Simulation summary

crystal; space group; system; method; result; experimental value
cubic barium zirconium tin oxide (Ba2ZrSnO6); Fm-3m; P-on-O substitution (P(O)), 1 out of 24; DFT (r2SCAN); "theoretical maximum bandgap in the neighbourhood of the Fermi energy 2.899 eV; theoretical E_gap (HOMO-LUMO) 0.000 eV"; undoped BaZr0.5Sn0.5O3 (alloy, Pm-3m): band gap 4.2 eV (UV-vis diffuse reflectance at room temperature)
scheelite F4LiLu; -; (101) face, 9.2 Å thick; DFT-PBEsol; electron affinity (EA) 1.7 eV; -
tetragonal calcium gallium oxide (Ca3Ga2O6); I4/mmm; (101) face, 11.1 Å thick; DFT (LDA); electron affinity (EA) 3.7 eV; -
CaTiF6; Fm-3m; -; DFT (r2SCAN); mean atomic volume 18 Å³ per atom; CaTiF6 (R-3m): volume 16.99 Å³/atom (diffraction)